Simulation summary

Formula  Symmetry  Case  Functional  Remark  Result  lab value
Mn2CoO6  P-31m  freestanding sheet, 1 monolayer  r²SCAN+D3(BJ)  -  largest on-site spin moment 2.684 Bohr magnetons  -
Sr2CoGe2O7  P-421m  -  optPBE-vdW  -  largest on-site spin moment 2.535 Bohr magnetons  ordered moment 2.81 μB (for Co, 2.5 K, neutron powder diffraction)
FeF3  I41/amd  -  mBEEF  -  largest on-site spin moment 4.264 Bohr magnetons  FeF3 (pyrochlore, Fd-3m): ordered moment 3.32 μB (for Fe, neutron diffraction)
Mg2V3O8  C2/m  (100) surface, 9.8 Å film  HISS  -  largest on-site spin moment 0.839 Bohr magnetons  -
WCrO4  Cmmm  (010) face, t_film = 13.4 Å  HSE03  not the ground state  largest on-site spin moment 2.710 Bohr magnetons  -
RbCrSe2  R3m  -  r²SCAN+rVV10  -  largest on-site spin moment 3.116 Bohr magnetons  -
Sc7NiBr12  R-3  -  DFT (PBEsol)  doubtful: the moment doesn't fit the electron count, so bands are partly filled on this k-mesh  largest on-site spin moment 0.388 Bohr magnetons  -
Cs2KCr3Te6  C2/m  -  PBEsol+SOC  -  largest on-site spin moment 3.153 Bohr magnetons; largest orbital moment magnitude on any atom 0.022 Bohr magnetons  -
ZrMoO4  I41/amd  -  DFT (PBEsol)  -  largest on-site spin moment 1.377 Bohr magnetons  -
ScVO3  Pnma  -  hybrid DFT (HSE06)  -  largest on-site spin moment 1.616 Bohr magnetons  -
NiPbF6  R-3  (10-10) face, t_film = 4.5 Å  DFT (r2SCAN)  -  largest on-site spin moment 1.734 Bohr magnetons  -
rhombohedral perovskite LaAlO3  -  Ru_{Al}, 1/8 substitution  r²SCAN+D3(BJ)-ATM  doubtful: the run may have ended in a false, metastable or unconverged electronic or spin state  largest on-site spin moment 0.648 Bohr magnetons  -